Tl in P63/mmc was studied in GGA-PBEsol, where its in-plane ρ$_{0}$ × λ (⊥ c) equals 12.24 10⁻¹⁶ Ω m², its ρλ along the c-axis equals 8.620 10⁻¹⁶ Ω m², its isotropic Poisson ratio (VRH) equals 0.418, its aggregate compressional wave velocity V$_{P}$ equals 1.938 km/s, its polycrystalline shear wave velocity equals 0.729 km/s and its Debye temperature derived from elastic moduli equals 80.47 K. Experiment gives it a Poisson's ratio of 0.45 (polycrystal, 295 K), a longitudinal speed of sound of 1630 m/s (293 K), a transverse speed of sound of 480 m/s and a Debye temperature of 78.5 K (low-temperature value).
1T-TiTe2 in P-3m1 (at 2 GPa) was studied in PBE+D3(BJ), where its in-plane ρ$_{0}$ × λ (⊥ c) equals 14.82 10⁻¹⁶ Ω m² and its ρλ along the c-axis equals 42.62 10⁻¹⁶ Ω m².
Within GGA-PBE, TaAs2 in I4/mmm is found to have an in-plane ρ$_{0}$ × λ (⊥ c) of 7.473 10⁻¹⁶ Ω m² and a ρλ along the c-axis of 7.912 10⁻¹⁶ Ω m².
NbC in P-6m2 (on the lattice of NbN) was studied in GGA-PBE, where its in-plane ρ$_{0}$ × λ (⊥ c) equals 6.576 10⁻¹⁶ Ω m² and its ρλ along the c-axis equals 7.416 10⁻¹⁶ Ω m².
Within GGA-PBEsol, D022 TaNi3 in I4/mmm is found to have an in-plane ρ$_{0}$ × λ (⊥ c) of 12.10 10⁻¹⁶ Ω m² and a ρλ along the c-axis of 16.28 10⁻¹⁶ Ω m².
TaZrC2 in P4/mmm was studied in GGA-PBE, where its in-plane ρ$_{0}$ × λ (⊥ c) equals 10.29 10⁻¹⁶ Ω m² and its ρλ along the c-axis equals 9.340 10⁻¹⁶ Ω m².
CoFe$_{2}$Ni in P-6m2, No. 187 was studied in GGA-PBEsol, where its in-plane ρ$_{0}$ × λ (⊥ c) equals 4.911 10⁻¹⁶ Ω m² and its ρλ along the c-axis equals 8.870 10⁻¹⁶ Ω m².
1T-rhodium ditelluride in P-3m1, No. 164 was studied in PBE+D3(BJ), where its in-plane ρ$_{0}$ × λ (⊥ c) equals 10.26 10⁻¹⁶ Ω m² and its ρλ along the c-axis equals 16.86 10⁻¹⁶ Ω m².
Within GGA-PBEsol, L10 AuCu (at 6 GPa) is found to have an in-plane ρ$_{0}$ × λ (⊥ c) of 7.486 10⁻¹⁶ Ω m² and a ρλ along the c-axis of 8.305 10⁻¹⁶ Ω m².
hexagonal magnesium diboride was studied in r2SCAN meta-GGA, where its in-plane ρ$_{0}$ × λ (⊥ c) equals 8.597 10⁻¹⁶ Ω m² and its ρλ along the c-axis equals 10.66 10⁻¹⁶ Ω m².
Within GGA-PBE, C$_{2}$HfTa in R-3m, No. 166 is found to have an in-plane ρ$_{0}$ × λ (⊥ c) of 10.55 10⁻¹⁶ Ω m² and a ρλ along the c-axis of 9.599 10⁻¹⁶ Ω m².
CHfNTi in R3m, No. 160 (on the lattice of HfZrCN) was studied in GGA-PBEsol, where its in-plane ρ$_{0}$ × λ (⊥ c) equals 9.845 10⁻¹⁶ Ω m² and its ρλ along the c-axis equals 11.00 10⁻¹⁶ Ω m².
NiAs-type PtSn in P63/mmc was studied in GGA-PBEsol, where its in-plane ρ$_{0}$ × λ (⊥ c) equals 8.558 10⁻¹⁶ Ω m² and its ρλ along the c-axis equals 16.08 10⁻¹⁶ Ω m².
γ-CuTi in P4/nmm, No. 129 (at 2 GPa) was studied in GGA-PBE, where its in-plane ρ$_{0}$ × λ (⊥ c) equals 9.753 10⁻¹⁶ Ω m² and its ρλ along the c-axis equals 14.00 10⁻¹⁶ Ω m².
hexagonal close-packed zirconium was studied in GGA-PBE, where its in-plane ρ$_{0}$ × λ (⊥ c) equals 15.99 10⁻¹⁶ Ω m² and its ρλ along the c-axis equals 10.54 10⁻¹⁶ Ω m².
Within GGA-PBEsol, Hf2Ag in I4/mmm is found to have an in-plane ρ$_{0}$ × λ (⊥ c) of 19.31 10⁻¹⁶ Ω m² and a ρλ along the c-axis of 17.59 10⁻¹⁶ Ω m².